Simulation summary

compound & symmetry & case & theory & result & experiment \\
\hline
monoclinic aluminium niobate & - & +2.4% [100] uniaxial strain, lateral dimensions fixed & LAK & E(ε) − E(0) 5.797 meV per atom; axial stress under uniaxial loading (tensile positive) 6.683 GPa & - \\
cubic GaFe$_3$ & Fm$\bar{3}$m & at the lattice parameters of Fe$_3$Si & SCAN & DOS near E$_F$ (about ±0.2 eV) 0.913 states/eV per atom; mean Fermi speed 2.952 10⁵ m/s; degree of spin polarisation around E$_F$ -58.25 %; largest atomic spin magnetic moment 2.393 μ_B & unstrained GaFe3 (Fm-3m): ordered moment = 2.5 μB (for Fe) \\
wurtzite mercuric selenide & - & - & Stillinger-Weber (force field) & average volume per atom 28 A^3/atom & HgSe (F-43m): volume = 27.98 Å³/atom (diffraction) \\
monoclinic GeSi$_3$O$_8$ & C2/m & (001) biaxial strain, ε = +0.8% & DFT (PBEsol) & largest Ge–ligand distance in the first coordination shell 1.904 Å; perpendicular strain ε$_⊥$ along the (001) normal -0.780 % & - \\
rhombohedral LiNa$_4$KSb$_2$ & R$\bar{3}$m & - & DFT (r2SCAN) & effective mass of electrons 0.14 m_0 & - \\
tetragonal Sn$_3$ZnO$_4$ & P4mm & - & rev-vdW-DF2 & average volume per atom 18 A^3/atom & - \\
MnCo7 & Cmm2 & +2% uniaxial strain along [100] & MACE-MPA-0 (machine-learned potential) & average volume per atom 11 A^3/atom & - \\
TaVS5 & I4mm & - & PET-MAD-S 1.6 (machine-learned potential) & lowest ω$_{opt}$(Γ) (< 0 if imaginary) -88.55 1/cm & - \\
orthorhombic SnHfS$_4$ & Cmmm & uniaxially strained by +0.75% along [100] & rev-vdW-DF2 & DOS near E$_F$ (about ±0.2 eV) 0.071 states/eV per atom & - \\
orthorhombic Fe$_2$Sr$_3$O$_5$ & Immm & (001) biaxial strain, ε = +0.5% & DFT (PBEsol) & largest Fe–ligand distance in the first coordination shell 1.904 Å; perpendicular strain ε$_⊥$ along the (001) normal -0.281 % & - \\
GST124 (GeSb$_2$Te$_4$) & - & two-dimensional (2D) nanosheet & RPBE & ionization potential (IP) 4.6 eV & - \\
rocksalt indium(III) nitride & Fm$\bar{3}$m & - & GFN1-xTB (tight binding) & average volume per atom 14 A^3/atom & InN (P63mc): volume = 15.39 Å³/atom (diffraction) \\